crystal & space group & system & experiment & method & remark & result \\
\hline
CsPbCl₃ & R3m & biaxially strained by -0.5% in the (0001) plane & - & SevenNet-l3i5 (machine-learned potential) & doubtful; without LO-TO splitting & highest optical phonon frequency at Γ 118 cm^-1 \\
In₆Se₇ & P2₁/m & at p = 0.5 GPa & - & DFT-PBEsol & - & largest Se–ligand distance in the first coordination shell 3.087 Å; relative volume change -1.193 % \\
ZnCdGeO₃ & P4mm & - & - & rev-vdW-DF2 & - & average DOS within approximately ±0.4 eV of the Fermi level 0.185 states/eV per atom \\
Ti2Pd3 & Cmcm & +2.4% shear strain between [010] and [001] & - & DFT-PBE & - & average DOS within approximately ±0.2 eV of the Fermi level 0.819 states/eV per atom \\
TiO₂ (anatase) & - & uniaxial [001] strain of -1.5% & - & rev-vdW-DF2 & - & lowest ω_opt(Γ) (< 0 if imaginary) 120.5 cm^-1 \\
smithsonite (ZnCO₃) & R-3c & (0001) plane strained biaxially by +1.6%, remaining dimensions unchanged & - & DFT-PBEsol & - & hole effective mass m_h* harmonically averaged over directions 1.695 m₀; strain energy 5.354 meV per atom; average in-plane stress (σ_xx + σ_yy)/2 (tensile > 0) 5.498 GPa \\
SiP & - & atomically thin sheet & - & DFT-PBEsol & - & valence band maximum below the vacuum level 5.73 eV \\
MnTiO₃ & R3c & at p = 4 GPa & - & TPSS & - & computed bandgap 1.41 eV \\
HfNb₂N₃ & P4/mmm & at p = 6 GPa & - & SCAN & - & average DOS within approximately ±0.4 eV of the Fermi level 0.427 states/eV per atom \\
TiCl₄ & P2/c & - & TiCl4 (P21/c): volume = 29.62 Å³/atom (150 K, diffraction) & vdW-DF-cx & - & volume per atom 24.7 Å³/atom \\
TiSiO4 & P63mc & - & - & DFT-PBE & - & formation energy -2.93 eV/atom \\
BaSrTi₂O₆ & P4mm & biaxially strained by -1.5% in the (001) plane & - & DFT-PBEsol & doubtful & average electron effective mass 0.56 m₀ \\